{"compound": "Cu4PtTa", "space_group": "F-43m", "method": "PET-OMat-S (machine-learned potential)", "V/N [Å³/atom]": 13.1}
{"compound": "Zn3CdSi2O8", "space_group": "R-3m", "method": "BLYP", "effective mass of electrons [m₀]": 0.31}
{"compound": "AlSc2N3", "space_group": "Immm", "method": "DFT-PBEsol", "remark": "without LO-TO splitting", "highest Γ-point phonon frequency [cm-1]": 624}
{"compound": "AgPN2", "space_group": "I-42d", "method": "GAM", "effective mass of electrons [m₀]": 0.47}
{"compound": "CoV2S6", "space_group": "C2/m", "system": "on the lattice of MnV2S6", "method": "r2SCAN+D3(BJ)", "electronic density of states near the Fermi level (within about 0.2 eV) [states/eV per atom]": 0.410, "spin polarisation in the vicinity of the Fermi level [%]": 89.39, "largest local spin magnetic moment μ_spin [μB]": 0.706}
{"compound": "FeSi-type RuSi", "space_group": "P213", "system": "+1% uniaxial strain along [110], other dimensions held", "method": "TPSSh", "calculated band gap [eV]": 0.68, "observed": "unstrained RuSi (P213): band gap 0.31 eV (activated resistivity)"}
{"compound": "SnInLaY", "space_group": "F-43m", "method": "BEEF-vdW", "wavenumber of the lowest-lying optical phonon at the Brillouin zone centre (negative if imaginary) [cm-1]": 103.5}
{"compound": "Al3InP3Sb", "space_group": "P3m1", "method": "MS2", "remark": "doubtful: it includes the strain energy of another functional's geometry", "E_form [eV per atom]": -0.42}